Within PET-OMAD-S (machine-learned potential), Au2ZnSnTe4 (I-4) (remark: without LO-TO splitting) is found to have a top optical phonon of 173 cm⁻¹. Within DFT-HSE06, orthorhombic CoPt<sub>2</sub> (No. 71) is found to have a lowest optical phonon at the zone centre (negative if imaginary) of 92.62 cm⁻¹. Experiment gives SnO2 (P42/mnm) a volume of 11.92 Å³/atom (diffraction). monoclinic tin dioxide (No. 12) was studied in vdW-DF-C09, where its volume equals 14.7 Å³ per atom. Within DFT-PBEsol, cubic ordered K<sub>1.5</sub>Li<sub>0.5</sub>O (No. 224) is found to have a mean electron mass of 0.42 electron masses. tetragonal LiIn<sub>2</sub>AsS<sub>2</sub> (No. 119) was studied in DFT-PBEsol, where its elastic constant C13 equals 34.17 GPa, its elastic constant C33 equals 45.36 GPa, its elastic constant C44 equals 25.49 GPa, its Poisson's ratio (Hill average) equals 0.303, its longitudinal speed of sound in a polycrystal equals 4.016 km/s and its transverse speed of sound in a polycrystal equals 2.135 km/s. Within DFT-r2SCAN, HgZn3Te4 (Amm2) is found to have a lowest optical phonon at the zone centre (negative if imaginary) of 22.80 cm⁻¹, a mean lattice thermal conductivity at 300 K of 3.004 W/(m K) and a mean lattice thermal conductivity at 300 K with a single isotope of each element of 3.061 W/(m K). stannite Cu2CdSnSe4 (I-42m) (+1.5% uniaxial strain along [001]) was studied in PET-MAD-S 1.6 (machine-learned potential), where its energy relative to the unstrained cell equals 0.621 meV/atom and its uniaxial stress, positive in tension equals 0.530 GPa. Ti6Zn4AlCd (C2/m) was studied in DFT-r2SCAN (remark: doubtful), where its volume equals 16.0 Å³ per atom. Within DFT-PBEsol, YScAl2N4 (C2/m) (+1.2% biaxial strain in the (010) plane) is found to have a volume of 10.7 Å³ per atom. rhombohedral Pb<sub>3</sub>Ge<sub>4</sub>S<sub>3</sub>Se<sub>4</sub> (No. 160) was studied in SevenNet-l3i5 (machine-learned potential), where its volume equals 24.9 Å³ per atom. In the lab, unstrained AlPO4 (phase not stated) shows an optical gap of 8.1 eV. monoclinic aluminium phosphate (No. 4) (+1.2% isotropic strain within the (001) plane) was studied in DFT-r2SCAN, where its calculated band gap equals 6.24 eV. When unstrained AgF (Fm-3m) is measured, the smallest direct gap is 4.63 eV (single crystal, direct transition at zone centre). Within DFT-HSE06, hexagonal silver(I) fluoride (No. 194) ((0001) plane strained biaxially by +2.4%, remaining dimensions unchanged) (remark: doubtful: it relaxed to a cell whose proportions differ from the given one's by over 8%) is found to have a calculated smallest direct gap of 2.054 eV, an energy relative to the unstrained cell of 5.500 meV/atom and a mean in-plane stress, positive in tension of 2.294 GPa.